Benchmark for Sr2CoGe2O7 (P-421m)

Lattice constant c: calculated: HSE06 5.347 Å; PBE+U 5.4 Å; PBEsol 5.31 Å | lab: 5.31 Å (2.5 K, powder neutron diffraction); 5.325 Å (295 K, powder XRD)
Lattice constant a: calculated: PBEsol 8.129 Å; HSE06 8.183 Å; PBE+U 8.262 Å | lab: 8.162 Å (2.5 K, powder neutron diffraction); 8.169 Å (diffraction)
Net moment: calculated: r2SCAN+U 0 μB/atom; r2SCAN 0 μB/atom; PBE+U 0 μB/atom | lab: 0.285 μB (saturation moment per atom, in a saturating field, in the basal plane, 1.4 K, pulsed-field magnetization)
Volume: calculated: r2SCAN 14.81 Å³/atom; PBE+U 15.36 Å³/atom; r2SCAN+U 14.86 Å³/atom | lab: 14.81 Å³/atom (diffraction)
Néel temperature: calculated: r2SCAN+U 5.8 K | lab: 6.5 K